How well do first-principles methods describe C2H5FeN2O2S (P21/c)?

### Volume
| source | value | notes |
|---|---|---|
| r2SCAN+rVV10 | 11.15 Å³/atom | calculated |
| lab | 11.78 Å³/atom | 100 K, diffraction |